According to HSE12s, Ni2Sc2Si in Immm, orthorhombic (remark: without LO-TO splitting) has an ω_max(Γ) of 369 cm⁻¹.
According to optB88-vdW, hexagonal close-packed Ir ((11-20) biaxial strain, ε = +2.4%) (remark: without LO-TO splitting) has an ω_max(Γ) of 164 cm⁻¹.
According to r2SCAN, In5GaAsPSb4 in Cm (+1% uniaxial strain along [100]) (remark: without LO-TO splitting) has an ω_max(Γ) of 293 cm⁻¹.
According to SevenNet-l3i5 (machine-learned potential), InRu2Y3 in P4/mmm, tetragonal ((110) biaxial strain, ε = -2%) (remark: without LO-TO splitting) has an ω_max(Γ) of 187 cm⁻¹.
At the HSE06 level, ZnGeN2 in P63/mmc, hexagonal (remark: without LO-TO splitting) shows an ω_max(Γ) of 1022 cm⁻¹. When ZnGeN2 (Pna21) is measured, the highest zone-centre phonon is 785.9 cm⁻¹ (single crystal, polarized micro-Raman).
According to PBEsol, NaLiBe2As2 in P-3m1 (remark: without LO-TO splitting) has an ω_max(Γ) of 598 cm⁻¹.
According to r2SCAN, KRbH2Cl4 in I422, tetragonal (remark: without LO-TO splitting) has an ω_max(Γ) of 878 cm⁻¹.
At the MACE-MPA-0 (machine-learned potential) level, PdRuGe2 in P4/mmm, tetragonal (remark: without LO-TO splitting) shows an ω_max(Γ) of 199 cm⁻¹.
According to PET-OMat-S (machine-learned potential), In2GeBi2 in C2/m, monoclinic (remark: without LO-TO splitting) has an ω_max(Γ) of 110 cm⁻¹.
At the r2SCAN level, IrAg2In3 in P2/m (remark: without LO-TO splitting) shows an ω_max(Γ) of 180 cm⁻¹.
According to PBEsol, Ni3Sb in Pm-3m, cubic (remark: without LO-TO splitting) has an ω_max(Γ) of 254 cm⁻¹.
At the SevenNet-l3i5 (machine-learned potential) level, Al5Ag in P-1, triclinic (remark: without LO-TO splitting) shows an ω_max(Γ) of 250 cm⁻¹.
According to PBEsol, calcium ferrite-type In2SrO4 (ε_[001] = -1.2%, uniaxial) (remark: without LO-TO splitting) has an ω_max(Γ) of 600 cm⁻¹.
At the GFN1-xTB (tight binding) level, Al4NPAs2 in P-4m2, tetragonal (remark: without LO-TO splitting) shows an ω_max(Γ) of 436 cm⁻¹.
At the HSE06 level, Sr6AgN in C2/m (remark: without LO-TO splitting) shows an ω_max(Γ) of 270 cm⁻¹.
At the PBEsol level, Ga4Mo2Ti5Hf in C2/m, monoclinic (remark: without LO-TO splitting) shows an ω_max(Γ) of 303 cm⁻¹.
At the PBEsol level, AgAlSnSe4 in I-4 (remark: without LO-TO splitting) shows an ω_max(Γ) of 357 cm⁻¹.
At the PBEsol level, YLu3S8 in P1 (remark: without LO-TO splitting) shows an ω_max(Γ) of 506 cm⁻¹.
At the PBEsol level, Al3BP3Sb in P3m1, trigonal (at a pressure of 4 GPa) (remark: without LO-TO splitting) shows an ω_max(Γ) of 548 cm⁻¹.
At the r2SCAN level, Ba3SSe2 in P-3m1, trigonal (remark: without LO-TO splitting) shows an ω_max(Γ) of 208 cm⁻¹.
According to r2SCAN, orthorhombic ZnSiN2 in Pna21, orthorhombic (+5.4% shear deformation between [001] and [100]) (remark: without LO-TO splitting) has an ω_max(Γ) of 949 cm⁻¹.
According to PET-OMat-S (machine-learned potential), 9R-BaRuO3 in R-3m (remark: without LO-TO splitting) has an ω_max(Γ) of 587 cm⁻¹. In experiments on it, the highest zone-centre phonon is 625 cm⁻¹ (9-layer polytype, single crystal, 300 K, Raman scattering).
At the PBEsol level, Be2Zn2STe3 in P-4m2 (remark: without LO-TO splitting) shows an ω_max(Γ) of 490 cm⁻¹.
At the Stillinger-Weber (force field) level, ZnCd4Se2Te3 in Imm2, orthorhombic (remark: without LO-TO splitting) shows an ω_max(Γ) of 265 cm⁻¹.